Computed values

At the PBE level, Ge4Se3S (Pm-3m) shows a bulk modulus B_0 of 59 GPa.
According to PBE+D3, MgZnO2 (R-3m) (under uniaxial strain of -1.2% in the [0001] direction) has a cell volume per atom of 9.6 Å³ per atom.
According to WC, A15 Nb3Al (Pm-3n) has a formation enthalpy of -0.18 eV/atom. In experiments on it, the formation enthalpy is -77 kJ/mol (powder, 298 K, Knudsen effusion vapour pressure).
At the PBE level, a sheet of HfPtS2Te2 (uniaxial ΔL/L_0 = +1% along the in-plane direction orthogonal to a shortest lattice vector) shows a DOS within ~0.2 eV of E_F of 0.255 states/eV per atom.